Simulation summary

ZnCr2O4 (I41/amd) by DFT (PBEsol) -> electron effective mass m* 0.91 mₑ
ZrPtSi (Pnma), -3% biaxial strain in the (001) plane by DFT (PBEsol) -> first-shell Pt bond distance (max.) 2.509 Å, out-of-plane strain ε<sub>⊥</sub> for the (001) orientation 2.321 %
Ge2Ga2O5 (P-3m1) by rVV10 -> electron effective mass m* 0.20 mₑ
smithsonite (ZnCO3) (R-3c), -1.2% uniaxial strain along [0001] by PET-MAD-S 1.6 (machine-learned potential) -> lowest Γ-point phonon frequency excluding acoustic modes (imaginary reported as negative) 144.1 cm⁻¹
AlC<sub>2</sub>Ta<sub>3</sub> (P6<sub>3</sub>/mmc), +1.5% biaxial strain in the (10-10) plane by optB88-vdW -> DOS within ~0.4 eV of E<sub>F</sub> 0.208 states/eV per atom
PbFCl-type BaFI, +1.6% uniaxial strain along [100], other dimensions held by CHGNet 0.3.0 (machine-learned potential) -> strain energy 0.975 meV atom⁻¹, uniaxial stress (+ tensile, − compressive) 0.619 GPa
AuCr2RuO4 (C2/m) by HSE06 hybrid DFT (remark: not the ground state) -> highest spin magnetic moment among all atomic sites 2.487 μB
Rb4GaVF12 (P-3m1), +1.5% uniaxial strain along [0001] by DFT (PBE) (remark: doubtful) -> harmonic mean of the directional hole effective masses 6.348 mₑ
As<sub>2</sub>N<sub>2</sub>Nb<sub>3</sub>Ta (Cm) by DFT (PBEsol) -> average of the 6 shortest interatomic distances from the N site 2.284 Å
rock-salt CsCl (Fm-3m), at 4 GPa by DFT (PBE) -> theoretical minimum direct energy gap 5.159 eV [measured: CsCl (Pm-3m) at ambient pressure: band gap = 8.3 eV]
c-HfO<sub>2</sub> by DFT (PBE) (remark: doubtful: it includes the strain energy of another functional's geometry) -> total-energy difference E − E_P21/c 80.33 meV atom⁻¹
Rb2FCl (Pma2), -1% uniaxial strain along [100] by DFT (PBE) -> unit cell dimension a 6.237 Å, lattice parameter b 6.443 Å, c-axis lattice parameter 6.539 Å, density 2.848 g/cm^3, average nearest-neighbor distance 2.847 Å, shortest Cl nearest-neighbour distance 3.138 Å
CHfNTa (P3m1), on the lattice of HfWCN by DFT (PBEsol) -> DOS within ~0.2 eV of E<sub>F</sub> 0.630 states/eV per atom, mean Fermi speed 3.359 10⁵ m/s
Pb2P2O7 (P21/c), +1.5% biaxial strain in the (001) plane by MACE-MPA-0 (machine-learned potential) -> strain energy 1.174 meV atom⁻¹, mean biaxial stress (tension positive) 0.714 GPa
Al<sub>2</sub>CuLi (P-3m1) by DFT (PBE) -> DOS within ~0.2 eV of E<sub>F</sub> 0.283 states/eV per atom, mean Fermi speed 9.261 10⁵ m/s
ordered Sn<sub>0.5</sub>Si<sub>0.5</sub>O<sub>2</sub> (C2), +1.5% biaxial strain in the (100) plane by SevenNet-l3i5 (machine-learned potential) -> strain energy 1.308 meV atom⁻¹, mean biaxial stress (tension positive) 0.720 GPa
NbSi3C2Ge2 (P3m1) by MACE-MPA-0 (machine-learned potential) (remark: doubtful: it includes the strain energy of another functional's geometry) -> formation energy from the elements 0.1 eV atom⁻¹
MgPbSe<sub>2</sub> (P3m1) by DFT (PBE) -> lowest Γ-point phonon frequency excluding acoustic modes (imaginary reported as negative) 25.06 cm⁻¹
NbS<sub>8</sub>W<sub>3</sub> (Pmm2), -1.2% uniaxial strain along [001] by GFN1-xTB (tight binding) -> DOS within ~0.4 eV of E<sub>F</sub> 0.307 states/eV per atom, strain energy 1.259 meV atom⁻¹, uniaxial stress (+ tensile, − compressive) -2.041 GPa
gray antimony (Sb) by WC (remark: doubtful) -> DOS within ~0.4 eV of E<sub>F</sub> 0.163 states/eV per atom
CsH<sub>2</sub>O<sub>3</sub>PTe (Cm) by DFT (PBEsol) -> mean atomic volume 19 Å³/atom
tetragonal ClOY (P4/nmm) by revTPSS -> theoretical minimum direct energy gap 5.151 eV
CuGaSi (P4/nmm), -1.5% biaxial strain in the (001) plane by DFT-LDA -> mean atomic volume 15 Å³/atom
O<sub>8</sub>TiV<sub>2</sub>W (Cmmm) by DFT-LDA (remark: doubtful) -> DOS within ~0.4 eV of E<sub>F</sub> 0.567 states/eV per atom, spin polarisation of the electronic states near the Fermi level 31.85 %
Ba<sub>2</sub>O<sub>6</sub>SnTi (Fm-3m) by DFT (PBE) -> mean atomic volume 14 Å³/atom
Li<sub>2</sub>Se<sub>2</sub>V (P-4m2), P-4m2 order with 33% unlike pairs by DFT (PBE) -> theoretical band gap E<sub>g</sub> 0.0 eV
body-centered cubic Ti by WC -> DOS within ~0.2 eV of E<sub>F</sub> 2.150 states/eV per atom, mean Fermi speed 3.094 10⁵ m/s
Ba<sub>2</sub>HfS<sub>6</sub>V (P-3m1) by DFT (PBEsol) -> formation energy from the elements -1.6 eV atom⁻¹
rock-salt TlCl (Fm-3m), on the lattice of KCl by WC -> theoretical band gap E<sub>g</sub> 2.0 eV [measured: unstrained TlCl (Pm-3m): band gap = 3.2 eV (single crystal, luminescence excitation spectra)]
Ge4SSe2Te (Pm), +0.75% biaxial strain in the (001) plane by rVV10 -> theoretical band gap E<sub>g</sub> 0.8 eV
PY (P6<sub>3</sub>/mmc) by PET-MAD-S 1.6 (machine-learned potential) -> isotropic shear modulus μ (Hill approximation) 22.47 GPa, E<sub>Hill</sub> 60.52 GPa, relative energy (rocksalt phase = 0) 245.3 meV atom⁻¹, VRH Poisson's ratio 0.347
GaO<sub>3</sub>Sc (Cm), on the lattice of GaAlO3 by DFT (PBE) -> average nearest-neighbor distance 1.881 Å, average Sc-site bond length (first coordination sphere) 1.992 Å